NaGa₂As₂ (space group R3̄m), (101̄1) facet
functional: r2SCAN
surface energy γ: 0.27 J m-2

ZnSiO3 (space group P21)
functional: HSE06
computed band-gap energy: 5.49 eV

NF3 (space group I-43m), (530) surface
functional: r2SCAN+rVV10
surface energy γ: 0.04 J m-2

Ba2Sc2O4(CO3) (space group P-3m1)
functional: r2SCAN
atomic volume: 14.8 Å3/atom

HfZr (space group R-3m), (0001) surface
functional: r2SCAN+D4
surface energy γ: 1.67 J m-2

chalcopyrite ZnSiP2 (space group I-42d)
functional: r2SCAN+rVV10
bulk modulus K: 96 GPa
experiment: bulk modulus = 97.5 GPa (powder)

NiAlO₂ (space group R3̄m), spin polarisation off
functional: r2SCAN+U
heat of formation: -2.17 eV per atom

PtGa₂V₂Te₇ (space group P6₃/mmc)
functional: r2SCAN+D4
remark: without scattering by spins
lattice contribution to the thermal conductivity at room temperature (directional average, single isotope per element, r2SCAN + BTE): 9.01 W/m-K

LiAl3GeSb2 (space group P3m1)
functional: r2SCAN
heat of formation: -0.29 eV per atom

cuprite (Cu₂O)
functional: r2SCAN
heat of formation: -0.49 eV per atom
experiment: formation enthalpy = -169 kJ/mol (cuprite, 298 K)

Na3Li3Ge2 (space group P63/mcm)
functional: r2SCAN
spectral width of the hyperbolic region: 0.30 eV
C*_ab: 6
lightness in CIE L*a*b* colour space: 85
CIE a*: 3
yellowness (b*): 5
lowest plasma energy ħω_p over all polarisations: 1.64 eV

(NO)(PF₆) (space group Pa3̄)
functional: r2SCAN+rVV10
ρ: 2.80 g/cm³
energy relative to competing phases: 9 meV per atom
cohesive energy E_c: 3.97 eV per atom

KBa₃Hf₂Nb₂O₁₂ (space group P4̄m2)
functional: r2SCAN+rVV10
bulk modulus K: 184 GPa

Ge₂SeS (space group P2₁/m)
functional: HSE06
computed band-gap energy: 1.53 eV
experiment: Ge2SeS (alloy, Pnma): band gap = 1.38 eV (polarised absorption and photoreflectance)

InAlO₂ (space group R3̄m)
functional: r2SCAN
remark: only rough, in a semimetal
intermediate-to-maximum principal plasma frequency ratio: 1

Cs5TlSc2(BO3)4 (space group P-3m1), (0001) surface
functional: r2SCAN
remark: may be polar
surface energy γ: 0.34 J m-2

BeAs2 (space group C2/c), temperature: 300
functional: Boltzmann equation in PET-MAD, on a structure that the potential relaxed and DFT didn't
isotropic average of the lattice thermal conductivity κ_l at room temperature from MLP-based BTE calculations: 40.95 W/m-K
κ_L along the highest-κ_L direction (BTE, MLIP, 300 K): 43.85 W/m-K
lattice thermal conductivity along the least conductive direction at room temperature (BTE, machine-learned potential): 35.58 W/m-K
highest-to-lowest directional ratio of lattice thermal conductivity κ_l at room temperature obtained by solving the BTE with a machine learning potential (MLP): 1.23
mean phonon thermal conductivity κ_ph at room temperature for isotopically pure material (Boltzmann transport, machine-learned force field): 40.95 W/m-K
phonon ⟨Γ/ω⟩ at room temperature (MLIP, BTE): 0.35 %

Na₂BaMo₂O₈ (space group C2/c)
functional: r2SCAN
shear modulus μ: 10 GPa
E-modulus: 26 GPa

Si5C4 (space group I41/amd), no spin
functional: r2SCAN
heat of formation: -0.12 eV per atom

Li₂PdZn (space group Fm3̄m)
functional: r2SCAN
atomic volume: 13.4 Å3/atom

GeSe (space group Pnnm)
functional: r2SCAN+rVV10
atomic volume: 24.1 Å3/atom
experiment: GeSe (Pnma): volume = 22.91 Å³/atom (diffraction)

BaCeAs₂ (space group R3̄m)
functional: the RPA on the rivals' mixture (on r2SCAN's orbitals)
RPA energy relative to competing phases: -45 meV per atom

Bi₂O₄F (space group C2/c)
functional: r2SCAN+rVV10
atomic volume: 14.3 Å3/atom

Mg2AlSbN4 (space group I-4)
functional: r2SCAN
total magnetic moment per atom: 0.00 μB per atom

CaZn₃BiSb₂Te (space group P3̄m1)
functional: r2SCAN
atomic volume: 28.7 Å3/atom

Co₅Si₉P (space group R3m)
functional: r2SCAN
ρ: 5.14 g/cm³
energy relative to competing phases: 22 meV per atom
cohesive energy E_c: 4.99 eV per atom
N(E_F): 0.28 per eV per atom

Cu₁₀Mn₂S₇ (space group Cc)
functional: r2SCAN
heat of formation: -0.39 eV per atom

SiC₂ (space group P4₂/mmc), (201) facet
functional: r2SCAN
surface energy γ: 1.49 J m-2

Ba₂Hf₂Si₃O₁₂ (space group P2₁2₁2₁)
functional: r2SCAN
ρ: 5.65 g/cm³
energy relative to competing phases: 2 meV per atom
cohesive energy E_c: 6.82 eV per atom

KAu₂Zn₂ (space group I4/mmm)
functional: r2SCAN
ρ: 8.55 g/cm³
cohesive energy E_c: 2.37 eV per atom
N(E_F): 0.35 per eV per atom

NiP (space group P6₃/mmc)
functional: r2SCAN
ρ: 6.05 g/cm³
energy relative to competing phases: 64 meV per atom
cohesive energy E_c: 4.44 eV per atom
N(E_F): 0.34 per eV per atom

ZnBe₄(CN₂)₅ (space group P4₂/mmc)
functional: r2SCANh
low-frequency dielectric constant: 5.8